Simulation summary

[HSE06] CaBe2N2 in P-3m1: atomic volume = 9.0 Å³ per atom; vs measured: CaBe2N2 (I4/mcm): volume = 10.64 Å³/atom (diffraction)
[r2SCAN] hexagonal V3Re4B3 in No. 186: E_f = -0.46 eV/atom
[r²SCAN+U] tetragonal CrNbO4 in No. 109: net magnetic moment μ = 0.00 Bohr magnetons per atom
[PBE] triclinic Mg2Hf3Ta2O13 in No. 1: net magnetic moment μ = 0.00 Bohr magnetons per atom
[r²SCAN+rVV10] monoclinic Mn2O3(OH) in No. 11: net magnetic moment μ = 0.14 Bohr magnetons per atom
[r2SCAN] AgP2O6 in P21: theoretical smallest direct band-gap energy Eg,dir = 0.97 eV
[r²SCAN+D4] orthorhombic Bi2Se2S in No. 62: E_f = -0.43 eV/atom
[r2SCAN] orthorhombic BaVS3 in No. 36: maximum spin polarization of the current over all directions = 0.0 %, maximal altermagnetic spin-splitting energy = 0.00 eV, average AM spin splitting = 0.000 eV, energy of the lowest non-altermagnetic order relative to the lowest altermagnetic order = -28.9 meV per magnetic atom
[PBE] tetragonal Li3Si in No. 136: atomic volume = 18.6 Å³ per atom
[HSE06] monoclinic B2C in No. 8: net magnetic moment μ = 0.00 Bohr magnetons per atom
[G0W0@r²SCAN] BaTiSi3O9 in P-6c2: theoretical smallest vertical QP gap minus fundamental QP gap (G₀W₀ without e–h interaction) = 0.03 eV
[r²SCAN+U] LiFeSi2O6 in P-4: theoretical smallest direct band-gap energy Eg,dir = 3.39 eV